First-principles data

compound	space group	system	functional	remark	result	experiment
AsGaNi2	Pmn21	ε_[010] = +1%, uniaxial	GGA-PBE	-	volume per atom 13.9 Å³ per atom	-
antifluorite Mg2Sn	Fm-3m	-	r²SCAN	without LO-TO splitting	maximum zone-center phonon frequency (no LO-TO splitting) 224 cm^-1	highest zone-centre phonon = 221 cm⁻¹ (antifluorite, ceramic, 300 K, Raman spectroscopy)
P	-	sheet, -0.8% biaxial strain in its plane	vdW-DF-C09	-	theoretical minimum direct band gap 0.611 eV	-
SiO2 (silica)	Pna21	-	BKS (force field)	doubtful: it relaxed to a cell whose proportions differ from the given one's by over 8%	volume per atom 14.9 Å³ per atom	SiO2 (P3121): volume = 12.56 Å³/atom (diffraction)